Calculated properties

Compound & Space group & Case & Functional & Volume [Å3/atom] & experiment \\
\hline
LuCuNBr & P3m1 & - & PBE & 19 & - \\
ordered Sn0.75Ge0.25O2 & Cmmm & - & rigid-ion Morse (force field) & 11 & - \\
In3Li2PbSn2 & Pmmm & +1.5% biaxial strain in the (001) plane & PET-MAD-S 1.6 (machine-learned potential) & 25 & - \\
α-OSn & P4/nmm & -1.2% biaxial strain in the (001) plane & rev-vdW-DF2 & 18 & unstrained OSn (P4/nmm): volume 17.48 Å³/atom (diffraction) \\
AgBiBr6Cs2 & Fm-3m & - & PBEsol & 35 & - \\
Fe & I4/mmm & - & r²SCAN+rVV10 & 11 & Fe (Im-3m): volume 11.77 Å³/atom (300 K, diffraction) \\
ordered Ba0.5Sr0.5TiO3 & Fm-3m & at 2.5 GPa & SevenNet-l3i5 (machine-learned potential) & 13 & - \\
LiI & Fm-3m & at 4 GPa & r²SCAN+SOC & 24 & LiI (Fm-3m) at ambient pressure: volume 27.00 Å³/atom (diffraction) \\